Calculated properties

Calculations on hexagonal In2Ta3S6(0001) (space group P-62m, #189) with DFT (r2SCAN) (remark: on (0001), next to In and S) yield a barrier to splitting gaseous H2 in r2SCAN of 2.02 eV and a transition-state energy for splitting H2 in r2SCAN of 2.02 eV. With hybrid DFT (HSE06), we obtain for In4GaAs5 (space group R3m) a calculated band gap of 0.35 eV. Measurements on In0.8Ga0.2As (alloy, zinc blende, F-43m) find a band gap of 0.56 eV (film, 77 K, photoluminescence). Calculations on hexagonal CaPtSn (space group P-62m, #189) with DFT (r2SCAN) yield a volume of 22.1 Å³ per atom. Calculations on monoclinic Cu7HfTa7TcN16 (space group C2/m, #12) with DFT (r2SCAN) yield a density of 9.12 g/cm³, an energy above competing phases of 201 meV/atom and a cohesive energy of 6.05 eV/atom.